DFT results

Pd3AgCu2Sn2 (Pm) was studied in WC, where its volume equals 16 Å³ per atom.
Measurements on CsPbI3 (Pnma) find a volume of 47.46 Å³/atom (295 K, diffraction). CsPbI3 (Pm-3m) was studied in r2SCAN meta-GGA, where its volume equals 51 Å³ per atom.
Within PBE+U, Ag5FeSi2O8 (C2) is found to have a volume of 14 Å³ per atom.
When GaP (F-43m) is measured, the volume is 20.24 Å³/atom (diffraction). Within r2SCAN meta-GGA, wurtzite GaP (P63mc) is found to have a volume of 20 Å³ per atom.
When FeAs (Pnma) is measured, the volume is 13.81 Å³/atom (diffraction). FeAs (P6_3/mmc) was studied in vdW-DF2 (remark: doubtful), where its volume equals 17 Å³ per atom.
NiAg3In8 (C2) was studied in DFT (PBEsol), where its volume equals 21 Å³ per atom.
ordered In0.75Ga0.25Se (I-42m) ((001)-plane biaxial strain: +1%) was studied in DFT-LDA, where its volume equals 25 Å³ per atom.
Co3Pt2Cu3 (P-4m2) (uniaxial [001] strain of +2.25%) was studied in EAM (force field), where its volume equals 12 Å³ per atom.
Within DFT (PBEsol), MgCu3O4 (Amm2) (remark: doubtful) is found to have a volume of 12 Å³ per atom.
Within r2SCAN+rVV10, Ti2ZnSn (Pmmm) (4.5 GPa) is found to have a volume of 16 Å³ per atom.
HfTiO4 (Pc) (-1% biaxial strain in the (001) plane) was studied in PET-OMat-S (machine-learned potential), where its volume equals 11 Å³ per atom.
ordered Ga0.5Al1.5O3 (Pm) ((001)-plane biaxial strain: +1.6%) was studied in PET-OMAD-S (machine-learned potential), where its volume equals 10 Å³ per atom.
TiP (Fm-3m) was studied in PET-MAD-S 1.6 (machine-learned potential), where its volume equals 16 Å³ per atom.
Experiment gives CaSO4 (Cmcm) a volume of 12.63 Å³/atom (diffraction). CaSO4 (F-43m) was studied in DFT (PBEsol), where its volume equals 25 Å³ per atom.
When SiO2 (P3221) is measured, the volume is 12.58 Å³/atom (diffraction). quartz (SiO2) (P3_221) was studied in DFT (PBE), where its volume equals 13 Å³ per atom.
ordered Ge0.25Si0.75O2 (P3) ((0001)-plane biaxial strain: -0.5%) was studied in DFT (PBE), where its volume equals 17 Å³ per atom.